Crystal & Space group & System & Theory & Volume [Å³ per atom] & lab value \\
\hline
tetragonal CClN & I4mm, no. 107 & under 1.5 GPa & r²SCAN+rVV10 & 19.8 & CClN (Pmmn) at ambient pressure: volume 21.63 Å³/atom (diffraction) \\
FeNi5 & Cmmm & - & SevenNet-l3i5 (machine-learned potential) & 10.9 & - \\
L12 GaFe3 & - & +1% axial strain in the [110] direction & MACE-MPA-0 (machine-learned potential) & 12.3 & unstrained GaFe3 (Pm-3m): volume 12.45 Å³/atom (diffraction) \\
monoclinic Y5Ge2O12 & C2/m, no. 12 & - & DFT-r2SCAN & 12.7 & - \\
trigonal Bi2Zn2KCs & P-3m1, no. 164 & - & PET-OMat-S (machine-learned potential) & 38.3 & - \\
monoclinic TiGa4O8 & C2/m, no. 12 & under 4 GPa & GFN1-xTB (tight binding) & 11.0 & - \\
orthorhombic CsPo & Pbam, no. 55 & biaxial ε_∥ = +1%, (001) plane & DFT-r2SCAN & 49.2 & - \\
cubic CuV3N & Pm-3m, no. 221 & - & DFT-HSE06 & 11.5 & - \\
orthorhombic Pd2CeCaAs2 & Pmma, no. 51 & -2.4% axial strain in the [001] direction & PET-OMat-S (machine-learned potential) & 21.2 & - \\
NiFeSb2O8 & Cmmm & - & DFT-PBEsol & 10.5 & - \\
tetragonal Ag3ZnTi4Zr4 & I4mm, no. 107 & - & SevenNet-l3i5 (machine-learned potential) & 19.1 & - \\
trigonal PbSiP2 & P3m1, no. 156 & - & optB88-vdW & 27.2 & - \\